[r2SCAN] Zn2CdSb2P4 [P-42m]: DOS near E_F (about ±0.4 eV) = 0.206 states/eV per atom
[r2SCAN] platinum zinc cobalt oxide (Pt2ZnCoO4) [P2/m], nitrogen dopant on an oxygen site (NO) (next to 1 Co, 1 Pt and 2 Zn), substitution level 1/16 (remark: doubtful): DOS near E_F (about ±0.4 eV) = 0.447 states/eV per atom
[HSE06@PBE] MgZn3O4 [P-43m]: calculated band gap = 3.00 eV [lab value: MgZn3O4 (alloy, P63mc): band gap 3.83 eV (film, optical absorption)]
[HSE06@PBE] alpha-SnSe, 2D sheet, layer count 1 (remark: doubtful: the k-points may have missed a band edge, or a crossing of bands): calculated band gap = 1.46 eV [lab value: SnSe (alpha phase monolayer, staggered black-phosphorus type, Pnma): band gap 2.12 eV (monolayer, film, 4.2 K, scanning tunneling spectroscopy)]
[PBEsol] tantalum tungsten molybdenum nitride (TaWMoN3) [P3m1], neutral nitrogen vacancy (VN) (next to 3 Ta and 3 W), 24 atoms per supercell: average displacement of first-nearest-neighbor atoms away from the defect site = -0.012 Å, largest displacement magnitude among host-lattice atoms = 0.058 Å
[LDA (VWN)] (110) intermetallic ScTaFe2 surface [Fm-3m], film thickness 8.6 Å (remark: doubtful): DOS near E_F (about ±0.2 eV) = 1.111 states/eV per atom
[PBE] hafnium titanium silicide (HfTiSi) [Cmcm], (001) face, film thickness 6.4 Å: E_vac − E_F = 3.45 eV
[LAK] magnesium phosphide (Mg3P2) [P-3m1], (10-11) face, film thickness 12.5 Å: calculated smallest direct gap = 1.963 eV [lab value: bulk Mg3P2 (Ia-3): band gap 1.6 eV (approximate value)]